Co4I3Br9 (P1) by DFT-HSE06 → theoretical band gap 2.48 eV
Ba2LaBiO6 (R-3, #148) by DFT-HSE06 → theoretical band gap 3.70 eV; vs measured: Ba2LaBiO6 (C2/m): band gap = 1.6 eV (optical absorption)
LaAuS2 (R-3m, #166) by DFT-HSE06 → theoretical band gap 3.18 eV
OsSbSe (P21/c) by DFT-HSE06 → theoretical band gap 1.82 eV
LiCrTe2 (P-3m1, #164) by DFT-HSE06 → theoretical band gap 0.79 eV
α-quartz SiO2 by DD-r2SCANH → theoretical band gap 10.63 eV; vs measured: band gap = 9.0 eV (quartz, approximate)
TlInS2-III (P6_3/mmc, #194) by HSEsol → theoretical band gap 0.71 eV; vs measured: TlInS2 (layered, C2/c): band gap = 2.28 eV (fundamental absorption edge)
FeVO(PO4) (C2/c) by r2SCAN+U → theoretical band gap 0.88 eV
Mg2FeH6 (Fm-3m, #225) by DFT-r2SCAN → theoretical band gap 2.48 eV
TaSbO3 (C2/m) by DFT-HSE06 → theoretical band gap 1.47 eV
vacancy-ordered double perovskite Cs2ZrI6 by DFT-PBE → theoretical band gap 1.83 eV
LuSeF (Pnma, #62) by DFT-HSE06 → theoretical band gap 3.94 eV
SrCu2SiTe4 (I-42m, #121) by HSEsol → theoretical band gap 0.83 eV
LiNbO3 (Fmm2, #42) by DFT-HSE06 → theoretical band gap 4.27 eV; vs measured: LiNbO3 (R3c): band gap = 4.0 eV (approximate value)
Pb2SnF6 (Cm, #8) by DFT-HSE06 → theoretical band gap 4.20 eV
Ba2GaSbO6 (Fm-3m, #225) by an optimally tuned hybrid with spin-orbit coupling → theoretical band gap 2.70 eV
BiFeTeO6 (P-31c) by r2SCAN+U → theoretical band gap 2.06 eV
LaTiNbO6 (C2, #5) by DFT-PBE → theoretical band gap 3.30 eV
Ba3Ge4C2 (Ibam) by DFT-HSE06 → theoretical band gap 0.70 eV
FeCoP (F-43m, #216) by DFT-PBE → theoretical band gap 0.00 eV
CsAuGa (I-42m) by DFT-HSE06 → theoretical band gap 0.56 eV
LaSeI (R-3m, #166) by DD-r2SCANH with spin-orbit coupling → theoretical band gap 3.91 eV
RbSr2I4Br (I4/mcm, #140) by r2SCAN+rVV10 → theoretical band gap 4.07 eV
Bi2O2Se (Pnma, #62) by DFT-HSE06 → theoretical band gap 2.02 eV